Simulation summary

When monoclinic CuHg(SeO$_{3}$)$_{2}$ (space group P2$_{1}$/c) is calculated with AM05 (remark: it relaxed far from the starting structure), the a-axis length is 7.613 angstrom, the unit-cell edge length b is 12.679 angstrom, the c lattice constant is 7.866 angstrom and the angle between the a and c axes is 100.24 °.

When hexagonal Co$_{2}$Al$_{5}$ (space group P6$_{3}$/mmc) is calculated with OFR2, the a-axis length is 7.604 angstrom and the c lattice constant is 7.508 angstrom. As measured, Co2Al5 (P63/mmc) has a = 7.656, c = 7.593 Å.

We ran LDA on monoclinic Li$_{2}$SO$_{4}$·H$_{2}$O (space group P2$_{1}$) and found that its a-axis length is 5.352 angstrom, its unit-cell edge length b is 4.662 angstrom, its c lattice constant is 7.996 angstrom and its angle between the a and c axes is 106.71 °. When it is measured, a = 5.448, b = 4.834, c = 8.141 Å (single crystal, 90 K, single-crystal X-ray diffraction, on the paper's own axes).

We ran revPBE on BaFeF4 (space group Cmc21) and found that its a-axis length is 4.358 angstrom, its unit-cell edge length b is 15.448 angstrom and its c lattice constant is 5.937 angstrom. As measured, BaFeF4 (Cmc21) has a = 4.24, b = 14.873, c = 5.834 Å (diffraction, on the paper's own axes).

When tetragonal Cr$_{5}$Ge$_{3}$ (space group I4/mcm) is calculated with revPBE+D3, the a-axis length is 9.198 angstrom and the c lattice constant is 4.638 angstrom. As measured, Cr5Ge3 (I4/mcm) has a = 9.413, c = 4.78 Å (Cr5Si3 type).

We ran rev-vdW-DF2 on fluorite-type LuH$_{2}$ and found that its a-axis length is 4.994 angstrom. Experimentally, it has a = 5.036 Å (face-centred cubic (fluorite type), powder, X-ray diffraction refinement).

We ran MS2 on α-Na$_{2}$IrO$_{3}$ and found that its a-axis length is 5.463 angstrom, its unit-cell edge length b is 9.439 angstrom, its c lattice constant is 5.550 angstrom and its angle between the a and c axes is 109.56 °. When it is measured, a = 5.427, b = 9.395, c = 5.614 Å (monoclinic honeycomb, single crystal, x-ray diffraction, on the paper's own axes).

We ran rev-vdW-DF2 on TlAgTe2 (space group I-4m2) and found that its a-axis length is 3.515 angstrom and its c lattice constant is 18.967 angstrom. As measured, it has a = 3.92, c = 15.22 Å (diffraction).

When LBO (LiB$_{3}$O$_{5}$) is calculated with optB88-vdW, the a-axis length is 8.385 angstrom, the unit-cell edge length b is 7.372 angstrom and the c lattice constant is 5.221 angstrom. Experimentally, it has a = 8.446, b = 7.375, c = 5.175 Å (223 K, diffraction, on the paper's own axes).

When antifluorite Rb2S (space group Fm-3m) is calculated with r2SCAN+rVV10, the a-axis length is 7.707 angstrom. Experiment gives it a = 7.65 Å (antifluorite).

When orthorhombic CsErZnTe$_{3}$ (space group Cmcm) is calculated with PBE, the a-axis length is 4.413 angstrom, the unit-cell edge length b is 17.341 angstrom and the c lattice constant is 11.665 angstrom. In the lab, it shows a = 4.36, b = 16.706, c = 11.534 Å (153 K, diffraction, on the paper's own axes).

We ran r2SCAN0 on cubic KH (space group Fm-3m) and found that its a-axis length is 5.648 angstrom. Experiment gives it a = 5.7 Å (B1).

We ran HSEsol on B27 TiSi and found that its a-axis length is 6.411 angstrom, its unit-cell edge length b is 3.605 angstrom and its c lattice constant is 4.940 angstrom. As measured, TiSi (Pnma) has a = 6.55, b = 3.64, c = 4.99 Å (published cell of synthetic TiSi, on the paper's own axes).

When cubic YAl$_{2}$ (space group Fd-3m) is calculated with B3LYP, the a-axis length is 7.910 angstrom. Experimentally, YAl2 (Fd-3m) has a = 7.843 Å (Cu2Mg type).

When hexagonal Y$_{5}$Si$_{3}$ (space group P6$_{3}$/mcm) is calculated with revTPSS, the a-axis length is 8.425 angstrom and the c lattice constant is 6.324 angstrom. Experimentally, Y5Si3 (P63/mcm) has a = 8.409, c = 6.342 Å (polycrystal, powder X-ray diffraction).

We ran revTPSS on HgCl2 (space group Pnma) (remark: it relaxed far from the starting structure) and found that its a-axis length is 17.376 angstrom, its unit-cell edge length b is 6.391 angstrom and its c lattice constant is 4.047 angstrom. When HgCl2 (Pnma) is measured, a = 12.776, b = 5.986, c = 4.333 Å (on the paper's own axes).

We ran MS2 on monazite-type LaVO$_{4}$ and found that its a-axis length is 6.686 angstrom, its unit-cell edge length b is 7.266 angstrom, its c lattice constant is 8.359 angstrom and its angle between the a and c axes is 125.49 °. Experimentally, it has b = 7.276, c = 6.724 Å (monoclinic monazite, 300 K, P21/n setting, powder XRD, on the paper's own axes).

We ran optB86b-vdW on tetragonal KBH$_{4}$ (space group P4$_{2}$/nmc) and found that its a-axis length is 4.653 angstrom and its c lattice constant is 6.518 angstrom. Experimentally, it has a = 4.684, c = 6.571 Å (low-temperature tetragonal, below 197 K).

When cubic UO$_{2}$ is calculated with revTPSS, the a-axis length is 5.383 angstrom. In experiments on it, a = 5.468 Å (fluorite).

When monoclinic AlI$_{3}$ (space group P2$_{1}$/c) is calculated with LDA, the a-axis length is 9.314 angstrom, the unit-cell edge length b is 5.840 angstrom, the c lattice constant is 11.520 angstrom and the angle between the a and c axes is 107.77 °.

When tetragonal Hf$_{2}$Au (space group I4/mmm) is calculated with BEEF-vdW, the a-axis length is 3.251 angstrom and the c lattice constant is 11.784 angstrom. Measurements on it find a = 3.231, c = 11.606 Å (X-ray powder diffraction).

We ran r2SCAN on chalcopyrite LiGaTe$_{2}$ and found that its a-axis length is 6.378 angstrom and its c lattice constant is 11.854 angstrom. Experiment gives it a = 6.338, c = 11.701 Å (chalcopyrite, 300 K, powder XRD).

We ran r2SCAN-L on B2 TiRu (space group Pm-3m) and found that its a-axis length is 3.076 angstrom. In experiments on it, a = 3.067 Å (B2).

We ran B3LYP on orthorhombic BaBr2 (space group Pnma) and found that its a-axis length is 8.484 angstrom, its unit-cell edge length b is 5.161 angstrom and its c lattice constant is 10.206 angstrom. In the lab, it shows a = 8.276, b = 4.956, c = 9.919 Å (quoted from Brackett et al., on the paper's own axes).

We ran RPBE on tetragonal CoF$_{2}$ (space group P4$_{2}$/mnm) and found that its a-axis length is 4.832 angstrom and its c lattice constant is 3.251 angstrom. In experiments on CoF2 (P42/mnm), a = 4.7, c = 3.18 Å (rutile).

When monoclinic OsGe$_{2}$ (space group C2/m) is calculated with PBE+D3, the a-axis length is 9.020 angstrom, the unit-cell edge length b is 3.094 angstrom, the c lattice constant is 7.686 angstrom and the angle between the a and c axes is 119.16 °.

We ran r2SCAN+D3 on LiI (space group Fm-3m) and found that its a-axis length is 5.950 angstrom. Experimentally, LiI (Fm-3m) has a = 6.04 Å.

When hexagonal Hf$_{5}$Sn$_{3}$ (space group P6$_{3}$/mcm) is calculated with PBE0, the a-axis length is 8.409 angstrom and the c lattice constant is 5.705 angstrom. When Hf5Sn3 (P63/mcm) is measured, a = 8.36, c = 5.71 Å (D8_8).

When Y$_{2}$C electride (space group R-3m) is calculated with B3LYP, the a-axis length is 3.657 angstrom and the c lattice constant is 18.241 angstrom. Experimentally, Y2C (R-3m) has a = 3.625, c = 17.964 Å (diffraction).

When chalcopyrite CdGeAs$_{2}$ is calculated with optB86b-vdW, the a-axis length is 6.000 angstrom and the c lattice constant is 11.350 angstrom. Experiment gives it a = 5.943, c = 11.217 Å (tetragonal).

When tetragonal LaAuSb$_{2}$ (space group P4/nmm) is calculated with B3LYP, the a-axis length is 4.498 angstrom and the c lattice constant is 10.997 angstrom. When it is measured, a = 4.434, c = 10.472 Å (tetragonal ZrCuSi2 type, powder XRD).

We ran vdW-DF-cx on Ti$_{2}$AlC MAX phase and found that its a-axis length is 3.045 angstrom and its c lattice constant is 13.657 angstrom. In experiments on Ti2AlC (P63/mmc), a = 3.058, c = 13.649 Å (polycrystal).